Compound & Space group & System & Method & Remark & Result & expt. \\
\hline
Cu$_{3}$Ba$_{2}$Se$_{2}$O$_{2}$(100) surface & I4/mmm & 4.0 Å thick film & DFT (PBEsol) & - & work function φ 4.61 eV & - \\
Sn$_{2}$In$_{2}$Ag$_{5}$(001) surface & P-1 & 11.2 Å thick film & hybrid DFT (HSE06) & doubtful: it includes the strain energy of another functional's geometry & surface energy σ 0.63 J/m^2 & - \\
CaBa$_{2}$S$_{3}$(001) surface & Immm & 13.0 Å thick film & DFT (PBEsol) & - & theoretical lowest direct band-gap energy E$_{dir}$ 1.975 eV & - \\
TbRbS$_{2}$ & R-3m & - & DFT (PBEsol) & - & a-axis length 4.039 Å; c-axis length 22.64 Å; theoretical density 4.807 g/cc; average nearest-neighbor distance ⟨d$_{NN}$⟩ 2.884 Å; average nearest-neighbor distance around Rb (CN = 6) 3.285 Å & a = 4.07, c = 22.8 Å (α-NaFeO2 type, X-ray diffraction) \\
AlRh$_{2}$Ta(100) surface & I4/mmm & 8.1 Å thick film & DFT (r2SCAN) & - & electronic DOS in a window of about ±0.2 eV centered on the Fermi energy 0.665 states/eV per atom & - \\
RhTi$_{2}$(001) surface & I4/mmm & 9.7 Å thick film & r2SCAN+D3(BJ)-ATM & - & surface energy σ 3.09 J/m^2 & - \\
Al$_{8}$Ni$_{4}$Ca & C2/m & - & vdW-DF3-opt2 & - & electronic DOS in a window of about ±0.4 eV centered on the Fermi energy 0.341 states/eV per atom & - \\
Ga$_{4}$Rh$_{2}$IrSr & R-3m & strontium-site sodium, 1/4 substitution & hybrid DFT (HSE06) & - & substitutional energy 1.25 eV & - \\
Sc4NiCu2Ga & R-3m & - & r2SCAN-L & doubtful: it includes the strain energy of another functional's geometry & formation energy from the elements -0.42 eV/atom & - \\
Sn$_{3}$Ba$_{2}$O$_{8}$ & C2/m & - & hybrid DFT (HSE06) & - & theoretical energy gap 3.84 eV & - \\
VCrGe2O8 & Imm2 & - & DFT (r2SCAN) & - & ν$_{VRH}$ 0.285; longitudinal wave velocity of the polycrystalline aggregate 8.712 km s⁻¹; aggregate shear-wave velocity V$_{S}$ 4.777 km s⁻¹; Debye temperature from elastic constants 749.1 K & - \\
ordered CuGa$_{0.5}$Al$_{0.5}$SSe & C2 & sulfur-site chlorine, 25% Cl doping & r2SCAN+rVV10 & - & net spin magnetization integrated over the cell 0.995 Bohr magnetons; maximum spin magnetic moment on a single atom 0.249 Bohr magnetons & - \\
OsBiSe & P21/c & (010) surface, 12.8 Å film & HISS & - & theoretical energy gap 0.46 eV & - \\
double perovskite YSr$_{2}$SbO$_{6}$ & - & - & hybrid DFT (HSE06) & - & closest atom–atom distance 1.985 Å & - \\
NbCl$_{4}$ & C2/m & - & DFT (LDA) & - & cell volume per atom 21.3 Å3/atom & volume = 24.57 Å³/atom (diffraction) \\
GaAg$_{3}$Sr & I4mm & neutral native gallium interstitial, 25-atom simulation cell, with respect to the elemental phases & r2SCAN+SOC & doubtful: it includes the strain energy of another functional's geometry & formation energy 0.51 eV & - \\
InYGeS$_{4}$ & P2$_{1}$ & yttrium-site zirconium, 1/4 substitution & DFT (r2SCAN) & - & substitutional energy 2.15 eV & - \\
Te$_{2}$O$_{3}$F$_{2}$ & P-1 & - & r2SCAN+D3(BJ) & - & cell volume per atom 14.4 Å3/atom & - \\
ordered W$_{1.5}$Mo$_{0.5}$Cr(110) surface & P4/mmm & 4.3 Å thick film & DFT (PBEsol) & - & surface energy σ 3.27 J/m^2 & - \\
Co$_{4}$Hf$_{3}$Si$_{4}$ & Immm & neutral cobalt-on-silicon antisite defect (6-fold site), 33-atom simulation cell, with respect to the elemental phases & DFT (r2SCAN) & - & formation energy 3.07 eV & - \\
MgRb$_{2}$HF$_{3}$ & - & (100) thin film, thickness ≈ 10 Å, indexed as {100} in the underlying tetragonal cell, K substituted for the outermost Rb & HSEsol & - & theoretical lowest direct band-gap energy E$_{dir}$ 5.035 eV & - \\
Au$_{3}$Ni$_{3}$Te$_{8}$ & R-3m & gold-site arsenic (4-fold site), 1/6 substitution & DFT (r2SCAN) & - & electronic DOS in a window of about ±0.4 eV centered on the Fermi energy 0.603 states/eV per atom & - \\
PdIrLa$_{4}$Te$_{2}$ & P2/m & - & DFT (r2SCAN) & - & a-axis length 7.466 Å; b lattice parameter 4.318 Å; c-axis length 8.069 Å & - \\
ε-InSe & - & indium-site rhodium (site 2 of 2), 1/16 substitution & HSE06+D3(BJ) & - & theoretical E$_{gap}$ (HOMO-LUMO) 0.000 eV & - \\